| compound | symmetry | system | theory | remark | result | measured |
|---|---|---|---|---|---|---|
| W2S3Se | - | sheet | PBE+SOC | doubtful | ionization potential 5.5 eV | - |
| tetragonal Mn2FePd9 | P4/mmm, #123 | - | DFT (PBEsol) | doubtful: it includes the strain energy of another functional's geometry | formation energy -0.1 eV per atom | - |
| Sn2Cd2S3Te | - | sheet, on the lattice of Sn2Ge2S3Te | rev-vdW-DF2 | - | mean distance to the nearest neighbour 2.645 Å; height between the outermost atoms 8.444 Å; mean distance from the Cd site to its first shell of neighbours 2.595 Å | - |
| trigonal Zr2HfCN2 | P3m1, #156 | - | DFT (PBE) | - | density of states within about 0.4 eV of the Fermi level 0.287 states/eV per atom | - |
| Ta3Hf2MnSb2 | Pm | - | DFT (PBEsol) | - | net magnetic moment 0.1 μB per atom | - |
| Li2CuAs | Fm-3m | on the lattice of Li2NaAs | PBE+D4 | without LO-TO splitting | highest zone-center phonon frequency 299 cm⁻¹ | - |
| trigonal Nb2SSe2Te | P3m1, #156 | P3m1 ordering, 31% unlike pairs | DFT-LDA | doubtful: it includes the strain energy of another functional's geometry | energy relative to the P3m1 order with 8% unlike pairs 1.151 meV/atom | - |
| wurtzite InN | P6_3mc, #186 | - | DFT (PBEsol) | - | volume 15 Å³ per atom | volume = 15.39 Å³/atom (diffraction) |
| rock salt HoBi | - | - | r2SCAN meta-GGA | not the ground state | density of states within about 0.2 eV of the Fermi level 0.668 states/eV per atom; mean Fermi velocity 1.109 10⁵ m/s; spin polarisation near the Fermi level -75.08 %; largest spin moment on one atom 3.799 μB | ordered moment = 10.3 μB (tetragonally distorted rock-salt, antiferromagnetic, single crystal, for Ho, single-crystal neutron diffraction refinement) |
| orthorhombic MgZnO2 | Pmn2_1, #31 | uniaxial [001] strain of -2.4% | DFT (PBE) | - | longest distance from O to its first shell of neighbours 2.006 Å; mean transverse strain 0.759 % | - |
| PbCuO2 | P4/mmm | - | AM05 | without LO-TO splitting | highest zone-center phonon frequency 491 cm⁻¹ | - |
| CaTaNb2O6 | Amm2 | - | DFT-LDA | - | density 6.896 g/cm³; mean distance to the nearest neighbour 2.009 Å; lattice constant a 2.874 Å; lattice constant b 11.58 Å; lattice constant c 7.277 Å; mean distance from the Ca site to its 12 nearest neighbours 2.709 Å | - |
| monoclinic Mg5ZnO6 | P2/m, #10 | - | HSE06@PBE | - | computed smallest direct gap 5.431 eV | - |
| tetragonal W2CuAl5 | P4/mmm, #123 | uniaxial [100] strain of +0.8% | r2SCAN meta-GGA | - | density of states within about 0.2 eV of the Fermi level 0.093 states/eV per atom; energy relative to the unstrained cell 0.472 meV/atom; uniaxial stress, positive in tension 1.491 GPa | - |
| monoclinic ZrSSe | C2/m, #12 | - | rev-vdW-DF2 | - | volume 24 Å³ per atom | - |
| orthorhombic SrZnAsI | Pmm2, #25 | - | MACE-MPA-0 (machine-learned potential) | doubtful: it relaxed to a cell whose proportions differ from the given one's by over 8% | lowest optical phonon at the zone centre (negative if imaginary) -41.44 cm⁻¹ | - |